First-principles data

Compound, Symmetry, Case, Theory, Remark, Result, observed
trigonal Ca2PbI6, P-31m, -, PET-OMat-S+D3(BJ) (machine-learned potential), -, lowest Γ-point phonon frequency excluding acoustic modes (imaginary reported as negative) 20.12 cm⁻¹, -
CsCl-type FeCo, -, -, r2SCAN, -, net spin moment 2.41 μ_B/atom, saturation moment per atom 2.4 μB (nearly complete atomic order)
AlIn3S4, Pm, -, PBEsol, -, cell length a 4.457 Å; unit cell dimension b 3.848 Å; length of lattice vector c 10.45 Å; ρ_calc 4.631 g/cm3; nearest-neighbor distance averaged over all atoms 2.443 Å, -
rhombohedral HfZrTaSe6, R3, -, PBEsol, -, DOS near E_F (about ±0.2 eV) 0.409 states/eV per atom, -
monoclinic C2H8CdI2N4Se2, P21/c, on the lattice of C2H8CdI2N4S2, rVV10, -, electron effective mass m* 0.57 m0, -
orthorhombic Hf2Rh2Zn, Immm, -, PBEsol, doubtful: two programs disagree under PBEsol, R(589 nm) 47.40 %; n(589 nm) 2.732; imaginary part of the refractive index at 589 nm 2.617, -
Ba2BiTaO6, C2/m, -, HSE06, -, "cell length a 10.44 Å; unit cell dimension b 6.037 Å; length of lattice vector c 6.094 Å; ρ_calc 8.055 g/cm3; nearest-neighbor distance averaged over all atoms 2.167 Å; ∠(a, c) of the conventional cell 125.3 degrees", -
orthorhombic Hf4Fe4Cu2Rh2AlIn3, Fmm2, -0.5% biaxial strain in the (001) plane, r2SCAN, doubtful, strain-induced change in total energy 0.499 meV per atom; average in-plane stress (tensile positive) -1.032 GPa, -
rhombohedral Sr2NaO2I, R-3m, -, PBEsol, -, E_form -2.12 eV per atom, -
monoclinic H2TeNF5, P21, at 1.5 GPa, QSGW, -, calculated minimum vertical band gap 7.652 eV, -
orthorhombic CsMg3CdP3, Pmm2, -, r2SCAN, -, directionally averaged hole effective mass (harmonic mean) 1.348 m0; G_VRH 21.30 GPa; Young's modulus E in the Hill approximation 52.62 GPa; VRH Poisson's ratio 0.235; isotropic aggregate V_P 4.278 km/s, -
hexagonal yttrium fluorosulfide, P63/mmc, -, HSE06, -, cell length a 4.037 Å; length of lattice vector c 16.75 Å; ρ_calc 3.933 g/cm3; nearest-neighbor distance averaged over all atoms 2.534 Å, "a = 4.05, c = 16.51 Å (powder X-ray diffraction), density 3.97 g/cm³ (hexagonal β, X-ray density)"
chalcopyrite AGSe, -, -, PBEsol, -, calculated E_gap 0.22 eV, band gap 1.8 eV
UCo4Sn, F-43m, -, PBEsol, -, volume per atom 13.4 A^3/atom, -
tetragonal Fe2Co9Cu, P4/mmm, -, PBEsol, doubtful, DOS near E_F (about ±0.4 eV) 1.092 states/eV per atom, -
rhombohedral Fe3Cu4, R3, on the lattice of Fe3Ni4, PBEsol+DMFT, -, largest long-lived d-shell local moment in the paramagnetic state 1.924 μ_B; maximum short-time (τ = 0) d-shell moment 2.407 μ_B; effective mass enhancement 4.542, -
rhombohedral TaNbS4, R3m, -, r2SCAN+D3(BJ), -, C33 51.89 GPa; C44 14.82 GPa; VRH Poisson's ratio 0.228, -
trigonal cesium hexafluororhenate(IV), P-3m1, +0.75% biaxial strain in the (0001) plane, HSE06, -, maximum local spin moment 1.556 μ_B, -
monoclinic Ga3BNAs3, Cm, -, optB88-vdW, -, DOS near E_F (about ±0.2 eV) 0.078 states/eV per atom, -
triclinic C4H10Se, P1, -, HSE06+D3, -, calculated E_gap 4.79 eV, -
Hf2CN4, P-3m1, +3% biaxial strain in the (0001) plane, HSE06+BSE, -, binding energy E_b of the lowest-energy direct exciton 0.350 eV; refractive index at 589 nm including excitonic effects 2.541, -
CoFe2Si, Fm-3m, -, HSE06, -, maximum local spin moment 2.559 μ_B, -
tetragonal MoTlOF2, P4/mmm, -, SevenNet-l3i5 (machine-learned potential), -, G_VRH 32.76 GPa; Young's modulus E in the Hill approximation 89.56 GPa; C11 191.0 GPa; C12 54.64 GPa; C13 67.33 GPa; C33 263.8 GPa, -
tetragonal CsCd4Bi3, P4/mmm, -, PBEsol, -, volume per atom 32.5 A^3/atom, -